C11H5F4NO (P-1): calculated and measured properties

### Volume
| source | value | notes |
|---|---|---|
| r2SCAN+rVV10 | 9.88 Å³/atom | calculated |
| experiment | 10.37 Å³/atom | 93 K, diffraction |